DFT results

r2SCAN+U+rVV10 run on Cs2MnBr2Cl4 (I4/mmm, tetragonal) finished: enthalpy of formation = -1.59 eV atom⁻¹
r2SCAN run on Ti20Ge9Sb3 (Pm, monoclinic) finished: average atomic basin volume of titanium from Bader analysis = 12.2 Å³, average atomic basin volume of germanium from Bader analysis = 23.2 Å³, average atomic basin volume of antimony from Bader analysis = 27.0 Å³
r2SCAN+rVV10 run on CdSb2 (P43212, tetragonal), Sb-121 Mossbauer data finished: mean isomer shift δ with respect to InSb = -0.39 mm/s
r2SCAN run on MgHf2Mo (P4/mmm, tetragonal) finished: N(E_F) = 0.72 per eV per atom
r2SCAN+U run on CsMn(CO3)2 (P-1, triclinic) finished: V_zz(Cs) = -18.4 ×10²¹ V/m², asymmetry parameter of the electric field gradient at Cs = 0.15, absolute value of the nuclear quadrupole coupling constant of cesium = 1.53 MHz, maximum cesium nuclear quadrupole resonance (NQR) frequency = 0.327 MHz, V_zz(Mn) = -3.39 ×10²¹ V/m², asymmetry parameter of the electric field gradient at Mn = 0.20
r2SCAN run on Hf4ZnC2As (P-6m2, hexagonal) finished: average atomic basin volume of hafnium from Bader analysis = 13.3 Å³, average atomic basin volume of zinc from Bader analysis = 23.9 Å³, average atomic basin volume of carbon from Bader analysis = 14.4 Å³, average atomic basin volume of arsenic from Bader analysis = 22.3 Å³
r2SCAN run on Sc5AsP4 (I4/m, tetragonal) finished: imaginary part of the dielectric constant due to interband transitions at 3 eV = 12, imaginary part of the dielectric constant due to interband transitions at 5 eV = 11
r2SCAN run on Sr3Au8Bi (R3m, rhombohedral) finished: V_zz(Bi) = 2.97 ×10²¹ V/m², asymmetry parameter of the electric field gradient at Bi = 0.00, absolute value of the nuclear quadrupole coupling constant of bismuth = 30.3 MHz, maximum bismuth nuclear quadrupole resonance (NQR) frequency = 5.04 MHz
r2SCAN+rVV10 run on K3Ce3GeS8 (R-3m, rhombohedral) finished: centre of gravity of the occupied Ge 4s states with respect to the Fermi energy = -6.06 eV, 4p orbital population per Ge atom (occupied states) = 1.7, 3p orbital population per S atom (occupied states) = 4.7, centre of gravity of the occupied S 3p states with respect to the Fermi energy = -2.43 eV
r2SCAN run on SrCoIrGe2 (I-4m2, tetragonal) finished: N(E_F) = 0.28 per eV per atom
r2SCAN run on Ti3IrTe6 (R-3, rhombohedral) finished: mean atomic volume = 24.5 Å^3/atom
r2SCAN run on La4Zn2Ga (R-3m) finished: imaginary part of the dielectric constant due to interband transitions at 3 eV = 9.3, imaginary part of the dielectric constant due to interband transitions at 5 eV = 4.9
r2SCAN run on Ni2Ir (I4/mmm, tetragonal) finished: reflectance dip wavelength = 500 nm, reflectance at the dip = 65 %
r2SCAN run on LaPt3Ga4 (P4/mmm, tetragonal) finished: calculated band-gap energy (incl. SOC) = 0.00 eV
r2SCAN run on Ti2IrPdCu2Ga2 (P-4m2, tetragonal) finished: rigidity modulus = 31.7 GPa, modulus of elasticity in tension = 89.7 GPa, transverse contraction ratio = 0.42, crystal density = 9.76 g/cm3, bulk modulus B = 176 GPa, universal anisotropy index A^U = 16
r2SCAN run on Hf3VGa2N2 (P3m1, trigonal) finished: 4p orbital population per Ga atom (occupied states) = 2.2, centre of gravity of the occupied Ga 4p states with respect to the Fermi energy = -2.87 eV, 2p orbital population per N atom (occupied states) = 4.0, centre of gravity of the occupied N 2p states with respect to the Fermi energy = -5.84 eV
HSE06 run on Sr2NiO3F (I4mm, tetragonal) finished: maximum absolute local magnetic moment on Ni (atomic-sphere integration) = 1.01 Bohr magnetons, maximum absolute local magnetic moment on O (atomic-sphere integration) = 0.11 Bohr magnetons
r2SCAN+rVV10 run on C17H22O5S (P1, triclinic) finished: V_zz(S) = -26.7 ×10²¹ V/m², asymmetry parameter of the electric field gradient at S = 0.63, absolute value of the nuclear quadrupole coupling constant of sulfur = 44.8 MHz, maximum sulfur nuclear quadrupole resonance (NQR) frequency = 23.9 MHz
r2SCAN run on Y2MgNi4Sn3 (P-4m2, tetragonal) finished: maximum ρλ over the transport axes = 22.5 ×10⁻¹⁶ Ω m²
r2SCAN+rVV10 run on CsK3Te2 (Pmc21) finished: energy above the convex hull = 8 meV atom⁻¹, cohesive energy = 2.65 eV atom⁻¹, crystal density = 3.29 g/cm3, ΔE_f with SOC = -1.225 eV atom⁻¹
r2SCAN+rVV10 run on KZnAs (P-6m2, hexagonal) finished: mean atomic volume = 25.9 Å^3/atom [measured: KZnAs (P63/mmc): volume 26.43 Å³/atom (diffraction)]
r2SCAN run on BaSrLa2Ir (P4/mmm) finished: average net Bader charge per Ba atom = 0.50 e, average net Bader charge per Sr atom = 1.12 e, average net Bader charge per La atom = 0.43 e, average net Bader charge per Ir atom = -2.48 e
r2SCAN+rVV10 run on TiTeSe (P2/m) finished: stiffness matrix element C44 = 14.8 GPa, stiffness matrix element C55 = 11.0 GPa, stiffness matrix element C66 = 38.5 GPa, stiffness matrix element C15 = -3.9 GPa, stiffness matrix element C25 = 3.8 GPa, stiffness matrix element C35 = 2.5 GPa
r2SCAN run on Nb2Cr3B4 (P21/c, monoclinic) finished: unscreened free-electron (Drude) plasma energy = 3.23 eV, unscreened plasma energy (minimum over polarisation directions) = 3.00 eV, lowest volume plasmon energy E_p = 23.74 eV, total solar absorptance of an opaque surface = 42 %, VLT (10 nm film) = 23 %, width of the energy range where the principal components of Re ε differ in sign = 0.00 eV